Computed values

According to PBEsol, the point defect Sn(As) in As2 O6 Sr1 in P-31m, no. 162 (on 1 of 6 sublattice sites) has a unit-cell edge length a of 4.998 Å, a lattice parameter c of 5.395 Å, an average nearest-neighbor distance at the 6-coordinate dopant site of 2.062 Å and a relative change in mean atomic volume of 3.168 %.

According to PBE, Mo1 N3 W2 in P-62m, no. 189 has a unit-cell edge length a of 4.973 Å, a lattice parameter c of 2.884 Å, a mass density of 13.60 g/cm3, a mean distance to the closest neighbouring atom of 2.192 Å and a shortest nearest-neighbor distance of 2.186 Å.

According to PBE, B8 Mo1 W3 in P3m1, no. 156 has a unit-cell edge length a of 3.016 Å and a lattice parameter c of 14.04 Å.

At the PBEsol level, Cu1 O6 V2 in P-1, no. 2 shows a unit-cell edge length a of 3.587 Å, a length of lattice vector b of 4.966 Å and a lattice parameter c of 6.729 Å. Experiment gives it a = 3.543 Å (diffraction, on the paper's own axes).

According to r²SCAN+D3(BJ), the point defect P(Se) (site 2 of 3) in Pt2 Se6 Zr1 in P-3m1, no. 164 (on 1 of 24 sublattice sites) has a unit-cell edge length a of 3.741 Å, a lattice parameter c of 16.45 Å, an average nearest-neighbor distance at the 3-coordinate dopant site of 2.401 Å and a relative change in mean atomic volume of -1.490 %.

According to r²SCAN+D3(BJ), the point defect P(Se) (site 1 of 5) in S1 Se1 Sn1 in P3m1, no. 156 (6.67% P doping) has a unit-cell edge length a of 3.730 Å, a lattice parameter c of 30.53 Å, an average nearest-neighbor distance at the 3-coordinate dopant site of 2.606 Å and a relative change in mean atomic volume of -0.307 %.

According to PBEsol, Al1 Co1 Cu1 in F-43m, no. 216 has a unit-cell edge length a of 5.469 Å.

According to PBEsol, the point defect Bi(Si) (next to 4 Si) in Si3 Sn1 in R3m, no. 160 (4.76% Bi doping) has a unit-cell edge length a of 4.091 Å, a lattice parameter c of 19.89 Å, an average nearest-neighbor distance at the 4-coordinate dopant site of 2.737 Å and a relative change in mean atomic volume of 2.943 %.

At the r²SCAN level, the point defect Cu(Zn) (site 1 of 2) in Cd1 Te3 Zn2 in P3m1, no. 156 (on 1 of 8 sublattice sites) shows a unit-cell edge length a of 4.386 Å, a lattice parameter c of 10.91 Å, an average nearest-neighbor distance at the 4-coordinate dopant site of 2.593 Å and a relative change in mean atomic volume of -1.366 %.

At the PBE+D3(BJ) level, Bi1 Sb1 Te3 in C2/m, no. 12 shows a unit-cell edge length a of 20.21 Å, a length of lattice vector b of 4.327 Å, a lattice parameter c of 7.505 Å, a mass density of 7.279 g/cm3, a mean distance to the closest neighbouring atom of 3.044 Å and an angle β between the conventional lattice vectors a and c of 97.07 degrees.

According to PBE, the point defect Al(Si) (site 5 of 5) in C6 Si5 Sn1 in P3m1, no. 156 (on 1 of 15 sublattice sites) has a unit-cell edge length a of 3.178 Å, a lattice parameter c of 15.74 Å, an average nearest-neighbor distance at the 4-coordinate dopant site of 2.020 Å and a relative change in mean atomic volume of 0.453 %.

According to PBEsol, the point defect Bi(Te) in Cd1 Te2 Zn1 in P-4m2, no. 115 (6.25% Bi doping) has a unit-cell edge length a of 4.414 Å, a lattice parameter c of 6.322 Å, an average nearest-neighbor distance at the 4-coordinate dopant site of 2.723 Å and a relative change in mean atomic volume of 0.299 %.

According to PBEsol, Mo2 Ta1 Ti1 in Imm2, no. 44 has a unit-cell edge length a of 3.157 Å, a length of lattice vector b of 4.439 Å, a lattice parameter c of 9.091 Å, a mass density of 10.97 g/cm3, a mean distance to the closest neighbouring atom of 2.691 Å and a shortest nearest-neighbor distance of 2.654 Å.

At the PBE level, Zn substituting for Si (next to 2 Si, 2 Ti and 3 Zr) in Zr2TiPtSi4 in Pm (25% Zn) shows a unit-cell edge length a of 5.267 Å, a length of lattice vector b of 3.810 Å, a lattice parameter c of 6.642 Å, an average nearest-neighbor distance at the 7-coordinate dopant site of 2.690 Å and a relative change in mean atomic volume of -1.395 %.

At the PBE level, ferroelectric LiNbO₃ shows a unit-cell edge length a of 5.186 Å and a lattice parameter c of 14.00 Å. As measured, it has a = 5.148, c = 13.863 Å (hexagonal axes).

According to PBEsol, Si substituting for Sb (site 4 of 4) in Al5AsSb4 in R3m (1 in 16) has a unit-cell edge length a of 4.268 Å, a lattice parameter c of 52.60 Å, an average nearest-neighbor distance at the 4-coordinate dopant site of 2.445 Å and a relative change in mean atomic volume of -1.323 %.

At the PBEsol level, the point defect Cl(O) in layered LiTiO₂ (on 1 of 14 sublattice sites) shows a unit-cell edge length a of 2.908 Å, a lattice parameter c of 15.16 Å, an average nearest-neighbor distance at the 6-coordinate dopant site of 2.284 Å and a relative change in mean atomic volume of 4.561 %.

According to PBE+D3(BJ), the point defect Nb(W) in Mo1 S4 W1 in P-6m2, no. 187 (on 1 of 4 sublattice sites) has a unit-cell edge length a of 3.176 Å, a lattice parameter c of 11.94 Å, an average nearest-neighbor distance at the 6-coordinate dopant site of 2.434 Å and a relative change in mean atomic volume of 0.265 %.

According to PBEsol, an ultrathin sheet of Mo2 S1 Se1 Te2 has a unit-cell edge length a of 3.346 Å, a mean distance to the closest neighbouring atom of 2.522 Å, a thickness excluding van der Waals radii of 3.531 Å, a mean nearest-neighbour (NN) distance of sulfur for a coordination number of 3 of 2.405 Å and a mean nearest-neighbour (NN) distance of selenium for a coordination number of 3 of 2.537 Å.

According to PBEsol, the point defect Zn(Al) (site 2 of 3) in Al3 As1 Ga2 P4 in Cm, no. 8 (on 1 of 9 sublattice sites) has a unit-cell edge length a of 6.737 Å, a length of lattice vector b of 3.892 Å, a lattice parameter c of 15.96 Å, an average nearest-neighbor distance at the 4-coordinate dopant site of 2.352 Å and a relative change in mean atomic volume of -0.404 %.

At the PBE level, HfSiO4 in Cmmm shows a unit-cell edge length a of 6.405 Å, a length of lattice vector b of 6.589 Å and a lattice parameter c of 2.983 Å.

At the PBE+D3(BJ) level, P substituting for S in WS2 in P63/mmc (1 in 16) (remark: doubtful: the k-mesh, or the interpolation on it, may be too coarse) shows a unit-cell edge length a of 3.165 Å, a lattice parameter c of 11.95 Å, an average nearest-neighbor distance at the 3-coordinate dopant site of 2.418 Å and a relative change in mean atomic volume of -0.876 %.

At the PBEsol level, GaAs in P3m1 shows a unit-cell edge length a of 3.994 Å and a lattice parameter c of 6.582 Å.

At the PBEsol level, the point defect S(N) (site 4 of 5) in Al3 Ga3 N5 P1 in P1, no. 1 (6.67% S doping) shows a unit-cell edge length a of 5.673 Å, a length of lattice vector b of 5.668 Å, a lattice parameter c of 5.715 Å, an average nearest-neighbor distance at the 4-coordinate dopant site of 2.324 Å and a relative change in mean atomic volume of 3.344 %.